Computed values

formula; space group; system; lab value; theory; remark; computed smallest direct gap [eV]
CsRbCu2Hf2N4; I-42m; +0.5% (001) biaxial strain; -; PBEsol; doubtful: the gap is so narrow that the bands may be crossed or inverted; 0.689
ordered Ge0.25Si0.75C; P3m1; +0.75% (0001) biaxial strain; -; HSE06@PBE; -; 4.335
Ag2Sc2TeSe3; Fmm2; in the Ag2In2TeSe3 lattice; -; HSE06; -; 2.081
SiO2; Fd-3m; +2.4% uniaxial strain along [111]; unstrained SiO2 (P42/mnm): optical gap 8.75 eV (single crystal, 290 K, optical absorption threshold); GW (G₀W₀@PBE); -; 8.349
HgCdSSe; Pmm2; in the HgZnSSe lattice; -; HSE06; -; 1.095
CuAu-I Ga0.5Al0.5As; -; -; -; HSEsol; -; 1.621
zinc-blende ZnTe; -; -; band gap 2.26 eV (cubic, 300 K); GW (G₀W₀@PBE); -; 2.269
Be3MgS3Se; R3m; -; -; r²SCANh; -; 3.521
Ga4Te2SeS; -; two-dimensional structure, uniaxial strain of -1% parallel to the shortest primitive vector; -; HSE06@PBE; -; 2.213
PbCl2-type BaI2; -; -; -; HSE06@PBE; -; 4.418
rock-salt NaBr; Fm-3m; pressure: 1.5 GPa; NaBr (NaCl structure, Fm-3m) at ambient pressure: band gap 7.5 eV (approximate value); r2SCAN; -; 5.236
cubic perovskite YAlO3; -; pressure: 7.5 GPa; -; PBE0@PBE; -; 6.124
HfPbSi2N4O2; P1; -; -; LDA+U; -; 1.412
WGeSiO6; P2; -; -; PBEsol; -; 0.768
WMo3Se8; P-6m2; -; -; HSE06; -; 1.745
ordered In0.5Ga0.5Se; -; two-dimensional structure; -; HSE06; -; 2.313
ordered Si0.75Ge0.25O2; Cmmm; -; -; HSE06@PBE; -; 5.556
ordered Cs0.5Li0.5Te; P6_3/mmc; pressure: 1.5 GPa; -; HSE06; -; 0.380
scheelite-type CaSeO4; -; -; -; PBEsol; -; 3.280
ordered Sn0.5625Si0.4375; Cmm2; +0.8% (001) biaxial strain; -; PBEsol; doubtful: the gap is so narrow that the bands may be crossed or inverted; 0.113
BiSbO4; P2_1/c; -; -; PBE; -; 1.545
ordered W0.5Mo0.5S2; P-6m2; -; W0.5Mo0.5S2 (alloy, P63/mmc): smallest direct gap 1.85 eV (photoluminescence); PBE+D3(BJ); -; 1.531
Na2TaNbO6; P4/mmm; -; -; LDA; -; 2.051
NaAgClBr; R3m; -1.5% (0001) biaxial strain; -; HSE06@PBE; -; 3.729